First-principles data

MoSeTe, sheet, two layers, parallel, Te over Se / PBE+D3(BJ) / interlayer binding energy of the bilayer: 0.361 J m⁻²
face-centered cubic palladium / PBE / orientationally averaged unscreened plasma frequency: 7.031 eV / mean ρ_0 × λ over crystal directions: 4.346 10⁻¹⁶ Ω m²; vs experimental value: plasma energy = 5.5 eV
ZrSnS₄ (space group C2/m) / PBE+D3(BJ) / ΔH_f: -1.0 eV per atom
carbon, freestanding sheet, 2L, parallel orientation, C eclipsing C / rSCAN (remark: doubtful) / vacuum work function: 4.4 eV
tricobalt nitride (space group P6₃22) / PBEsol (remark: doubtful) / ΔH_f: -0.1 eV per atom
ZrNbCN (space group P4/mmm), SL with (m, n) = (3, 3) / PBE / average volume per atom: 12 A^3/atom
platinum diarsenide (space group C2/c) / PBE (remark: doubtful: it includes the strain energy of another functional's geometry) / ΔH_f: -0.3 eV per atom; vs experimental value: PtAs2 (Pa-3): formation enthalpy = -176 kJ/mol, or -0.607 eV per atom (give or take 0.051, at 298 K, from decomposition pressures by torsion effusion)
sodium oxide (space group Pn-3m) / PBEsol / effective mass of electrons: 0.23 mₑ